Simulation summary

cubic Laves phase ZrNi₂(110) slab, a half-occupied layer of Ni termination above ZrNi by DFT (r2SCAN) -> work function 4.18 eV
Ba1 Gd1 O2(0001) slab in R-3m, no. 166, a half-occupied layer of Ba termination above O by DFT (r2SCAN) -> work function 2.76 eV
Cu1 Mo1 Ti1(001) slab in P4/nmm, no. 129, Cu termination above Cu by DFT (r2SCAN) -> work function 3.73 eV
Co1 Si2(001) slab in Cmce, no. 64, a half-occupied layer of Si termination above Si by DFT (r2SCAN) -> work function 4.72 eV [experimental value: Co1 Si2 (Fm-3m): work function 4.77 eV (photoemission in ultrahigh vacuum)]
Ba1 Zn13(100) slab in Fm-3c, no. 226, a half-occupied layer of Ba termination above 2 Zn by DFT (r2SCAN) -> work function 3.03 eV
MoSi2-type Ti₂Zn(001) slab in I4/mmm, no. 139, Ti termination above Ti by DFT (r2SCAN) -> work function 3.63 eV
CaY4Ag5 in P4/mmm, (101) surface, ending in YAg over YAg and CaAg by DFT (r2SCAN) -> work function 3.41 eV
Nd1 Sb1 Sc1(103) slab in I4/mmm, no. 139, Sc termination above Sb by r²SCAN+rVV10 -> work function 3.40 eV